DFT results

Task: estimate the PET-OMat-S (machine-learned potential) result for indium nitride.
Answer: atomic volume 16 Å³ per atom
When it is measured, the volume is 15.39 Å³/atom (diffraction).

Q: What does GW (G0W0@PBE) give for Mg₄H₇F in No. 38 (-1.5% uniaxial strain along [010])?
A: The calculated band gap is 6.2 eV.

Task: estimate the r2SCAN+D3(BJ) result for trigonal tellurium (+1.5% uniaxial strain along [11-20]).
Answer: atomic volume 34 Å³ per atom
Experiment gives unstrained Te (P3121) a volume of 33.94 Å³/atom (diffraction).

Task: estimate the PET-MAD-S 1.6 (machine-learned potential) result for CNb₂ in No. 164.
Answer: Hill shear modulus 58.55 GPa, E_Hill 160.3 GPa, elastic stiffness c11 351.4 GPa, elastic stiffness c12 123.4 GPa, elastic stiffness c13 136.6 GPa and elastic stiffness c33 332.7 GPa